Simulation summary

We ran DFT-r2SCAN on Mg2Cd2SSe3 (P3m1) and found that its lowest optical phonon frequency at Γ (imaginary shown as negative) is 31.51 1/cm, its mean electronic dielectric constant ε∞ is 5.000 and its static refractive index n(0) averaged over directions is 2.236.
We ran rev-vdW-DF2 on ordered In₀.₂₅Al₀.₇₅Bi (P3m1) (on the lattice of InAl3Sb4) (remark: without LO-TO splitting) and found that its top zone-centre optical mode is 311 1/cm.
We ran SevenNet-0 (machine-learned potential) on Cs2SbO3F (I4mm) and found that its single-crystal elastic constant C44 is 11.08 GPa, its νH is 0.186, its aggregate compressional wave velocity VP is 3.037 km s⁻¹, its vt (polycrystal) is 1.885 km s⁻¹ and its Debye temperature from elastic constants is 226.4 K.
We ran DFT-r2SCAN on MnNi₅ (Cmmm) and found that its net magnetization is 1.17 μB/atom.
We ran vdW-DF2 on ZrAg5 (P4/mmm) and found that its DOS near EF (about ±0.2 eV) is 0.571 states/eV per atom.
We ran DFT-PBEsol on CoAl (Pmmn) and found that its net magnetization is 0.05 μB/atom.
When ordered ZnSn₀.₅Ge₀.₅O₃ (R3) is calculated with r²SCAN+rVV10, the effective mass of electrons is 0.24 mₑ.
We ran PET-OMAD-S (machine-learned potential) on V3GaC2 (P63/mmc) (remark: without LO-TO splitting) and found that its top zone-centre optical mode is 671 1/cm.
When ordered In₀.₂₅Al₀.₇₅As (Pmm2) is calculated with AFQMC, the cohesive energy Ec is 3.700 eV per atom.
When Ga3AlP2Sb2 (P3m1) is calculated with DFT (LDA), the mean atomic volume is 23.7 Å³/atom.
When ordered Sn₀.₈Ge₀.₂Te (I4) (+2.25% shear strain between [100] and [001]) is calculated with DFT-PBEsol (remark: doubtful: the cells may differ in a second way, such as a distortion that only some of them made, so their differences needn't come from the stated change; without LO-TO splitting), the top zone-centre optical mode is 118 1/cm.
We ran PBEsol+SOC on TaRhCu₂ (I4/mmm) (remark: doubtful: it includes the strain energy of another functional's geometry) and found that its ΔHf is -0.15 eV per atom.
When ordered Cd₀.₅Zn₀.₅I₁.₅Br₀.₅ (P1) is calculated with MACE-MPA-0+D3(BJ) (machine-learned potential), the mean atomic volume is 38.3 Å³/atom.
We ran DFT-PBEsol on RhCuAs (F4̄3m) and found that its Debye temperature from elastic constants is 237.7 K.
We ran optB86b-vdW on LuAsO4 (I41/a) (on the lattice of LuVO4) and found that its computed lowest direct band-gap energy E_dir is 3.388 eV.
When Co₃Sn₂Ge₂ (Immm) is calculated with DFT-PBEsol, the net magnetization is 0.08 μB/atom.
We ran DFT-HSE06 on Ca₂Ga₄SO₇ (R3m) and found that its computed lowest direct band-gap energy E_dir is 3.406 eV.
When Ag₂SiTe₃ (P2₁/c) is calculated with DFT-r2SCAN, the lowest optical phonon frequency at Γ (imaginary shown as negative) is 26.85 1/cm.
We ran DFT-r2SCAN on YVOSe2 (C2/m) (at 10 GPa) and found that its net magnetization is 0.40 μB/atom.
As measured, AgInTe2 (I-42d) has a volume of 33.02 Å³/atom (diffraction). When AgInTe₂ (I4̄2d) is calculated with r²SCAN+SOC, the mean atomic volume is 34.1 Å³/atom.
When In2AlN2As (P3m1) is calculated with HISS, the mean atomic volume is 17.0 Å³/atom.
We ran GFN1-xTB (tight binding) on PbSi₃CGe₃ (R3m) and found that its mean atomic volume is 21.6 Å³/atom.
When CaScS₂ (P6₃/mmc) is calculated with PET-OMAD-S (machine-learned potential), the ΔHf is -2.05 eV per atom.
We ran r²SCAN+SOC on GdSeF (P4/nmm) and found that its hole effective mass (harmonic mean over directions) is 0.370 mₑ, its largest local spin magnetic moment μ_spin is 6.700 μ_B and its magnitude of the largest atomic orbital magnetic moment is 0.002 μ_B.